Simulation summary

Within LDA, Pb2TiVS6 [Pmm2, No. 25] is found to have a density of states at the Fermi level of 0.328 states/eV per atom, an electron spin polarization in an energy window around E_F of 73.89 % and a highest spin moment of any atom of 0.683 Bohr magnetons.

Within PBE, YTaO4 [Pmn2_1, No. 31] (remark: doubtful) is found to have a hole effective mass (harmonic mean over directions) of 4.582 m_0.

Ga3P2As [Imm2, No. 44] was studied in PBE+D3(BJ), where its K_0 equals 79 GPa.

Within PBEsol, Ce2HfO6 [Immm] is found to have a V/N of 12.2 Å^3/atom.

AlYO3 [P3m1] (+2% biaxial strain in the (0001) plane) was studied in PBEsol, where its strain energy equals 8.159 meV atom⁻¹ and its mean in-plane normal stress in the tension-positive convention equals 5.390 GPa.

CoCu [R-3m] was studied in EAM (force field), where its V/N equals 11.4 Å^3/atom.

Within LDA, GeSiO4 [I-4, No. 82] (biaxially strained by -1.5% in the (110) plane) is found to have a calculated direct band gap of 4.446 eV.

Within r2SCAN, Pd6Ge2Si [P-6, No. 174] is found to have a DOS within ~0.2 eV of E_F of 0.199 states/eV per atom.

Within PBEsol, PtNi3 [Pmmm, No. 47] (+1.6% uniaxial strain parallel to [010]) is found to have a V/N of 11.7 Å^3/atom.

TaZrCN [P4/mmm, No. 123] was studied in PET-OMat-S (machine-learned potential), where its V/N equals 11.7 Å^3/atom.

Within PET-OMat-S (machine-learned potential), FeB [Pnma, No. 62] (biaxially strained by +2% in the (010) plane) is found to have a strain energy of 7.358 meV atom⁻¹ and a mean in-plane normal stress in the tension-positive convention of 7.262 GPa.

In the lab, unstrained CdZnSe2 (alloy, F-43m) shows a band gap of 2.1 eV (experimental value quoted from Adachi's 2009 compilation). CdZnSe2 [Cm, No. 8] ((001) biaxial strain, ε_∥ = -2.4%, ε_⊥ = 0) was studied in HSE06@PBE, where its calculated band gap equals 1.93 eV.

Cd2AsBr [R-3m, No. 166] was studied in PBEsol (remark: doubtful: it includes the strain energy of another functional's geometry), where its formation energy per atom equals -0.29 eV per atom.

ScGaN2 [C2/m, No. 12] was studied in PBEsol, where its calculated band gap equals 1.43 eV.

Ni5Si3 [Cmmm, No. 65] was studied in PBE (remark: doubtful: it includes the strain energy of another functional's geometry), where its formation energy per atom equals -0.46 eV per atom.

Within vdW-DF-cx, Na2H3CO4F [P21/m] is found to have an electron band mass of 0.60 m_0.